hybrid DFT (HSE06) run on NaAsS2 (C2/c), (100) surface, 13.2 Å film finished: calculated lowest direct bandgap = 2.394 eV [measured: bulk NaAsS2 (P21/c): band gap 2.23 eV]
HSEsol run on (0 1 0) monoclinic CdGePAs surface (Cc), 12.4 Å film finished: calculated lowest direct bandgap = 1.639 eV
hybrid DFT (HSE06) run on Rb2Cd2OSe2 (C2/m), (010) surface, 6.4 Å film finished: calculated lowest direct bandgap = 2.401 eV
DFT (r2SCAN) run on (1 1 0) monoclinic ScMoO4F surface (C2/m), 10.5 Å film finished: calculated lowest direct bandgap = 4.041 eV
hybrid DFT (HSE06) run on (11-20) trigonal ordered Ga0.25Al0.75P0.75As0.25 surface (P3m1), 7.8 Å film finished: calculated lowest direct bandgap = 2.550 eV
GLLB-SC run on (1 1 0) cubic HfNH surface (F-43m), 10.4 Å film finished: calculated lowest direct bandgap = 3.630 eV
HISS run on Mg2HgZn2Te5 (Imm2), (100) surface, 4.4 Å film finished: calculated lowest direct bandgap = 3.285 eV
SCAN+rVV10 run on (11-20) hexagonal MgPbSSe surface (P-6m2), 4.0 Å film finished: calculated lowest direct bandgap = 2.290 eV
DFT (r2SCAN) run on (0 0 1) monoclinic RbBS3 surface (P2_1/c), 11.2 Å film finished: calculated lowest direct bandgap = 2.537 eV
HSE12s run on (1 0 0) monoclinic Ba2HgAsSb surface (P2_1/m), 15.3 Å film finished: calculated lowest direct bandgap = 0.821 eV
HSEsol run on (11-20) trigonal ordered Cd0.25Hg0.5Zn0.25S surface (P3m1), 10.1 Å film finished: calculated lowest direct bandgap = 1.941 eV
HISS run on (0 0 1) monoclinic RuPS surface (P2_1/c), 10.8 Å film finished: calculated lowest direct bandgap = 1.225 eV
HSE03 run on foordite (tin niobate), (0 0 1) face, 8.3 Å film finished: calculated lowest direct bandgap = 3.302 eV
hybrid DFT (HSE06) run on Sn2Ge3SeTe4 (Imm2) finished: calculated lowest direct bandgap = 0.456 eV
HSE06@PBE run on triclinic Sn3Se2S4 (P-1), isolated sheet, 1 layer finished: calculated lowest direct bandgap = 2.360 eV
hybrid DFT (HSE06) run on (1 1 0) monoclinic Mg2Si3O8 surface (C2/m), 9.4 Å film finished: calculated lowest direct bandgap = 6.197 eV
hybrid DFT (HSE06) run on tetragonal CsCdAs (P4/nmm) finished: calculated lowest direct bandgap = 0.887 eV, directionally averaged hole effective mass (harmonic mean) = 0.445 m0
hybrid DFT (HSE06) run on SrBiO2Br (P21/m), (010) surface, 4.2 Å film finished: calculated lowest direct bandgap = 4.258 eV
revTPSS run on (11-20) trigonal Rb2LiIrH6 surface (P-3m1), 11.8 Å film finished: calculated lowest direct bandgap = 2.523 eV
DFT (r2SCAN) run on α-tellurium(IV) oxide finished: calculated lowest direct bandgap = 3.500 eV [measured: smallest direct gap 3.79 eV (alpha-TeO2 (paratellurite), powder, diffuse reflectance spectroscopy)]
OFR2 run on rhombohedral YZnPS (R-3m) finished: calculated lowest direct bandgap = 1.191 eV
HSE06+D3 run on rhombohedral SrMgBiI (R-3m), isolated sheet, 2 layers finished: calculated lowest direct bandgap = 1.974 eV
DFT (r2SCAN) run on monoclinic calcium pyrotantalate (C2/m) finished: calculated lowest direct bandgap = 5.303 eV
TASK run on Cd2HgSSe2 (I-4m2), (100) surface, 6.4 Å film finished: calculated lowest direct bandgap = 2.040 eV